Simulation summary

Calculations on B2 ScAg (Pm-3m) with PBEsol yield an average volume per atom of 19.3 Å³/atom. In the lab, it shows a volume of 19.86 Å³/atom (diffraction).
With r2SCAN+rVV10, we obtain for PdNiSi2 (Pmn21) an electronic density of states near the Fermi level (within about 0.2 eV) of 0.241 states/eV per atom.
Calculations on WMoB4 (R-3m) (+0.75% biaxial strain in the (10-10) plane) with PBEsol yield an average volume per atom of 9.1 Å³/atom.
Calculations on Ge3C (P-4m2) (+2.4% shear strain between [100] and [001]) with GFN1-xTB (tight binding) yield an electronic density of states near the Fermi level (within about 0.2 eV) of 0.063 states/eV per atom, a strain energy E_s of 1.641 meV atom⁻¹ and a shearing stress of 1.212 GPa.
With PBE, we obtain for LuNiB4 (Pbam) a maximum local spin moment of 0.000 Bohr magnetons.
With LDA, we obtain for Chevrel-phase Mo6PbS8 a formation energy from the elements of -0.93 eV per atom.
Calculations on AlBN2 (P-3m1) with rev-vdW-DF2 yield a theoretical E_g (direct) of 2.018 eV.
Calculations on NaBiTe2 (P4/mmm) with MACE-MPA-0 (machine-learned potential) yield an average volume per atom of 32.2 Å³/atom.
Calculations on Mn6InGaC2 (P4/mmm) with revPBE yield an electronic density of states near the Fermi level (within about 0.2 eV) of 0.742 states/eV per atom, a spin polarization around the Fermi energy of -41.40 % and a maximum local spin moment of 2.549 Bohr magnetons.
Calculations on InGa4Al3Sb8 (R3m) (at 4 GPa) with PBE+D4 yield an average volume per atom of 27.8 Å³/atom.
Calculations on CoPt (Pm-3m) with PBE yield a formation energy from the elements of 0.05 eV per atom. As measured, CoPt (P4/mmm) has a formation enthalpy of -26.8 kJ/mol (ordered).
Calculations on Ga5Al3As2Sb6 (Pm) (+0.8% uniaxial strain along [010]) with PBEsol yield an average volume per atom of 27.4 Å³/atom.
With LDA, we obtain for MgSnN2 (R3m) a lowest optical phonon frequency at Γ (imaginary shown as negative) of 120.3 1/cm.
With LDA, we obtain for Zn4WO7 (F-43m) an average volume per atom of 12.4 Å³/atom.
With PET-MAD-S 1.6 (machine-learned potential), we obtain for SrCa3Zn2P4 (Amm2) a B_0 of 42 GPa.
Calculations on TaWCo6 (P4/mmm) (-3.6% biaxial strain in the (001) plane) with EAM (force field) yield an average volume per atom of 12.1 Å³/atom.
Calculations on NiCu2AuSn2 (I4mm) with PET-OMat-S (machine-learned potential) yield a lowest optical phonon frequency at Γ (imaginary shown as negative) of 62.63 1/cm.
With PBEsol, we obtain for SrCaGaTaO6 (I-4) (+3.6% biaxial strain in the (001) plane, other dimensions held) (remark: doubtful) a m_h* (harmonic average over directions) of 2.066 m_e.
With LDA, we obtain for TiReS3Se (P3m1) (remark: doubtful: differences from other cells or methods may come from unequal k-meshes, smearings or other settings) an electronic density of states near the Fermi level (within about 0.2 eV) of 0.835 states/eV per atom and a maximum local spin moment of 0.000 Bohr magnetons.
Calculations on SnSi5Ge6 (P3m1) (+1.5% biaxial strain in the (0001) plane) with r2SCAN yield an average volume per atom of 23.1 Å³/atom.
Calculations on TlAg3Se2 (C2/m) (-1.6% biaxial strain in the (001) plane) with HSE06@PBE yield a theoretical E_g (direct) of 1.176 eV.
With PBEsol, we obtain for Au2ClBr (Amm2) a formation energy from the elements of 0.07 eV per atom.
With r2SCAN, we obtain for LiBiHf2O6 (P4/mmm) a formation energy from the elements of -2.69 eV per atom.
With rigid-ion Morse (force field), we obtain for ScAlO3 (R32) (+0.75% biaxial strain in the (10-10) plane) an average volume per atom of 10.2 Å³/atom. As measured, unstrained ScAlO3 (Pnma) has a volume of 9.30 Å³/atom (diffraction).